First-principles data

Compound  Space group  System  Functional  Remark  Result  experiment
LaGa$_{3}$Al$_{4}$  P4/mmm  -  PET-OMat-S (machine-learned potential)  -  lowest zone-center optical phonon frequency (negative if imaginary) 52.88 cm^-1  -
NaLiH$_{4}$O$_{2}$BrI  Pm  -  DFT (PBEsol)  without LO-TO splitting  top zone-centre optical mode 3345 cm^-1  -
BaMg$_{2}$Pb$_{3}$S$_{6}$  C2/m  -  MS0  -  calculated bandgap energy 1.50 eV  -
NbRu$_{2}$Mo$_{3}$  Amm2  -  HSE06 hybrid DFT  -  volume 15.2 Å3/atom  -
V$_{6}$GeAs  Pm$\bar{3}$  -  DFT (PBEsol)  -  E$_{form}$ -0.46 eV per atom  -
GaAlN2  P3m1  +2.4% biaxial strain in the (10-10) plane, other dimensions held  SevenNet-l3i5+D3(BJ) (machine-learned potential)  -  E$_{strained}$ − E$_{unstrained}$ 16.86 meV/atom; average in-plane normal stress (+ tensile, − compressive) 9.802 GPa  -
LiCdSb  P6$_{3}$mc  -  DFT (PBEsol)  -  E$_{form}$ -0.34 eV per atom  -
FeB-type hafnium monosilicide  -  -  vdW-DF3-opt2  doubtful: it includes the strain energy of another functional's geometry  E$_{form}$ -0.80 eV per atom  formation enthalpy = -142 kJ/mol (298 K)
RbKCa$_{2}$P$_{2}$  P4mm  -  rSCAN  -  E$_{form}$ -0.93 eV per atom  -
ScGa$_{2}$AlO$_{6}$  R$\bar{3}$  -  HSE06 hybrid DFT  -  calculated minimum direct band gap 5.718 eV  -
AuCaSb  F-43m  -  WC  -  DOS within ~0.4 eV of E$_{F}$ 0.105 states/eV per atom  -
lead(II) metasilicate (PbSiO$_{3}$)  Pm$\bar{3}$m  (001) biaxial strain, ε = -4.5%  r2SCAN meta-GGA  -  crystal density 9.499 g/cm^3; average nearest-neighbor distance 1.958 angstrom; shortest bond length from Si to its first coordination sphere 1.772 angstrom; longest Si bond length in the first coordination shell 1.972 angstrom; ε$_{⊥}$ (normal to the (001) plane) 6.312 %  unstrained PbSiO3 (monoclinic, P2/c): density = 6.49 g/cm³ (293 K)
In$_{3}$Al$_{2}$GaSb$_{6}$  P31m  -  PBE0-1/3  -  calculated bandgap energy 1.93 eV  -
TiTaO$_{4}$  I4$_{1}$md  -  SCAN  doubtful: the gap is so narrow that the bands may be crossed or inverted  calculated bandgap energy 0.07 eV  -
Hf$_{2}$AgIn  P4/mmm  -  DFT (PBEsol)  -  lowest zone-center optical phonon frequency (negative if imaginary) 82.13 cm^-1; phonon resistivity ρ$_{ph}$ perpendicular to c at room temperature 20.37 μΩ-cm; phonon-limited resistivity along the c axis at room temperature 34.35 μΩ-cm; electron-phonon mass enhancement parameter λ 0.425; mean free path l$_{e}$ of conduction electrons at room temperature 6.246 nm  -
rutile tin(IV) oxide  P4$_{2}$/mnm  ε_[001] = -3%, uniaxial  HSE06 hybrid DFT  -  volume 11.9 Å3/atom  unstrained SnO2 (P42/mnm): volume = 11.92 Å³/atom (diffraction)
LaCoAl5  P4/mmm  -  MACE-MPA-0 (machine-learned potential)  -  lowest zone-center optical phonon frequency (negative if imaginary) 107.4 cm^-1  -
V$_{2}$IrRh$_{5}$  I4/mmm  -  PET-OMAD-S (machine-learned potential)  -  volume 13.3 Å3/atom  -
Ba2LaNbO6  R-3  -  DFT (PBEsol)  -  volume 15.8 Å3/atom  Ba2LaNbO6 (C2/m): volume = 16.10 Å³/atom (diffraction)
PtZn$_{2}$Al  P4/mmm  -  MACE-MPA-0 (machine-learned potential)  -  bulk modulus B$_{0}$ 136 GPa  -
Ba$_{2}$TlTaO$_{6}$  Fm$\bar{3}$m  -  DFT-LDA  -  direction-averaged optical dielectric constant 5.327; n$_{avg}$ (long-wavelength limit, mean over directions) 2.308; optical birefringence (extraordinary minus ordinary) 0.000  -
InGa$_{2}$Sb$_{3}$  C2/m  -  PET-OMAD-S (machine-learned potential)  -  lowest zone-center optical phonon frequency (negative if imaginary) 26.93 cm^-1; isotropic average of the lattice thermal conductivity tensor at room temperature 6.114 W/mK; average lattice thermal conductivity of the isotopically pure crystal at room temperature 6.145 W/mK  -
Al4GaInN6  Cm, #8  -  PET-OMat-S (machine-learned potential)  -  Debye characteristic temperature from elastic data 695.9 K  -
NaGeP  R3m  -  TASK  -  m$_{h}$* (harmonic average over directions) 0.527 m_0  -
ordered Sn$_{0.5}$Ge$_{0.5}$  C2/m  -  DFT (PBEsol)  -  intrinsic resistivity at 300 K 13.5 μΩ-cm  -
ordered Sn$_{0.5}$Si$_{0.5}$O$_{2}$  Cmmm  sheared by +1.5% between the [001] and [010] axes  r²SCAN-L  -  E$_{strained}$ − E$_{unstrained}$ 0.562 meV/atom; shear stress 1.199 GPa  -
Pb$_{3}$In$_{2}$O$_{5}$Se  P4/mmm  -  SevenNet-0 (machine-learned potential)  without LO-TO splitting  top zone-centre optical mode 606 cm^-1  -
SrPbCl$_{4}$  P4/mmm  -  r2SCAN meta-GGA  -  volume 28.6 Å3/atom  -
HfTi$_{3}$Si$_{2}$C$_{6}$  P3m1  -  r²SCAN-L  -  m$_{h}$* (harmonic average over directions) 1.717 m_0  -
InGa2BSb4  Pm  -  DFT (PBEsol)  -  volume 27.0 Å3/atom  -
Rb2LuBiS4  P2/m  at 4 GPa  HSE06 hybrid DFT  -  volume 25.6 Å3/atom  -
Y$_{2}$Ru$_{2}$Zn  Immm  -  DFT (PBEsol)  -  lowest zone-center optical phonon frequency (negative if imaginary) 113.3 cm^-1  -